Compound, Symmetry, Case, experimental value, Functional, Remark, Result
GdOH, No. 166, -, -, mTASK, -, maximum spin magnetic moment on a single atom 6.773 μB
CdLa2MnO6, No. 148, at the lattice parameters of MgLa2MnO6, -, r²SCAN+rVV10, -, maximum spin magnetic moment on a single atom 2.532 μB; orbital moment m_orb of the most strongly magnetic element -0.020 μB
ordered Hf0.5Zr0.5Mn2, No. 216, UUDD spin arrangement, -, v2-sregTM, doubtful, maximum spin magnetic moment on a single atom 1.310 μB
Li2PbMnCl6, No. 2, parallel (FM) spin order, -, HSE06+SOC, -, maximum spin magnetic moment on a single atom 4.547 μB; largest magnitude of the atomic orbital moment μL 0.001 μB
H4MnAs3NS6, No. 146, under biaxial strain of +0.75% in the (0001) plane, -, HSE06, -, maximum spin magnetic moment on a single atom 4.559 μB; energy relative to the unstrained structure 0.395 meV/atom; mean in-plane stress σ∥ (positive = tensile) 0.450 GPa
FeB-type MnB, No. 62, parallel (FM) spin order, -, SOGGA, -, maximum spin magnetic moment on a single atom 1.801 μB
CsVAs2S7, No. 5, -, -, HSE06, -, maximum spin magnetic moment on a single atom 1.795 μB
KLiMnO2, No. 12, ferromagnetic, -, HSE06, -, maximum spin magnetic moment on a single atom 4.176 μB
Fe3In, No. 225, -, -, r2SCAN, -, maximum spin magnetic moment on a single atom 2.824 μB
FeBr3, No. 148, pressure: 1 GPa, "FeBr3 (R-3) at ambient pressure: ordered moment = 4.9 μB (single crystal, for Fe, 4.8 K, single-crystal neutron diffraction)", LDA+U, -, maximum spin magnetic moment on a single atom 3.870 μB
FeO, P63/mmc, spins parallel, "FeO (Fm-3m): ordered moment = 4.03 μB (for Fe, for the composition Fe₀.₉₉O, at 8 K, by neutron diffraction, on a powder)", HSE06, "doubtful: the run may have ended in a false, metastable or unconverged electronic or spin state", maximum spin magnetic moment on a single atom 3.724 μB
Mn3WO6, R-3, "-1.5% uniaxial strain along [11-20], other dimensions held", "unstrained Mn3WO6 (Ni3TeO6-type, R3): ordered moment = 4.4 μB (for Mn, 5 K, neutron powder diffraction)", HSE06, not the ground state, maximum spin magnetic moment on a single atom 4.556 μB
PuI3, -, 2D sheet, -, PBEsol, -, maximum spin magnetic moment on a single atom 4.937 μB
FeCoF6, No. 148, -, -, HSE06, -, maximum spin magnetic moment on a single atom 4.242 μB
NaCrSe2, No. 164, pressure: 3 GPa, "NaCrSe2 (R-3m) at ambient pressure: ordered moment = 2.36 μB (for Cr, powder neutron diffraction)", r2SCAN, -, maximum spin magnetic moment on a single atom 3.042 μB; orbital moment m_orb of the most strongly magnetic element 0.005 μB
MnTe, I-4m2, -, "MnTe (NiAs type, P63/mmc): ordered moment = 5 μB (for Mn)", PBEsol, -, maximum spin magnetic moment on a single atom 4.118 μB